Computed values

Task: estimate the LDA result for an atomically thin sheet of PtSe4 in P2_1/c (2 monolayers).
Answer: vacuum work function 5.08 eV

Task: estimate the PBEsol+SOC result for the FeCo3Ga2(110) surface in P4/mmm (thickness t = 4.0 Å).
Answer: near-Fermi-level density of states (DOS, window half-width ≈ 0.2 eV) 1.269 states/eV per atom, largest local spin magnetic moment μ_spin 2.681 μ_B and maximum absolute site-resolved orbital moment m_orb 0.115 μ_B

Task: estimate the r2SCAN result for SrMoN3 in P1.
Answer: a-axis length 3.665 Å, cell length b 6.319 Å and c 6.617 Å

Q: What does r2SCAN+rVV10 give for neutral antisite tantalum on the indium sublattice (Ta_In) in Mn2InTaO6 in R3 (40-atom supercell, referenced to the pure elements)?
A: The energy of formation is -0.47 eV.

Q: What does MACE-MPA-0 (machine-learned potential) give for Sc2Ga3AlN6 in C2/m?
A: The mean atomic volume is 10.1 Å³/atom.

Q: What does HSE06 give for NaAuSe2 in P2_1/c?
A: The mean atomic volume is 24.8 Å³/atom.
Measurements on it find a volume of 23.74 Å³/atom (diffraction).

Q: What does vdW-DF3-opt1 give for the (010) surface of AgZnInTe3 in Cm (4.5 Å film)?
A: The CBM depth below vacuum is 3.88 eV.

Q: What does PET-OMat-S+D3(BJ) (machine-learned potential) give for In4S3Se3 in Pm?
A: The formation energy per atom is -0.55 eV/atom.

Task: estimate the HSE06 result for the (010) surface of Fe2Pt3Al in Cmmm (17.5 Å film).
Answer: magnetic moment 1.21 Bohr magnetons per atom

Task: estimate the HSE06 result for the Al2AsBi(110) surface in I-42d (thickness t = 8.5 Å).
Answer: valence band maximum below the vacuum level 5.17 eV

Q: What does PBEsol give for scandium-site copper (Cu_Sc) in wolframite-type ScTaO4 (1 in every 4 substituted)?
A: The substitution energy is 9.18 eV.

Task: estimate the r2SCAN result for Zn2Al3 in P-3m1.
Answer: near-Fermi-level density of states (DOS, window half-width ≈ 0.4 eV) 0.337 states/eV per atom

Task: estimate the r2SCAN result for NbRuN in P4/nmm.
Answer: a-axis length 3.020 Å, c 7.883 Å, ρ 9.608 g cm⁻³, average nearest-neighbor distance ⟨d_NN⟩ 2.102 Å and average nearest-neighbor distance around N (CN = 6) 2.163 Å

Q: What does MS-PBEl give for the CaPtGe(001) surface in P2_13 (thickness t = 12.9 Å)?
A: The near-Fermi-level density of states (DOS, window half-width ≈ 0.2 eV) is 0.456 states/eV per atom.

Q: What does LDA give for the Ag9Cu(110) surface in P4/mmm (thickness t = 6.1 Å)?
A: The vacuum work function is 4.83 eV.

Q: What does r2SCAN give for MgHf2C in R3m?
A: The a-axis length is 3.278 Å and the c is 23.51 Å.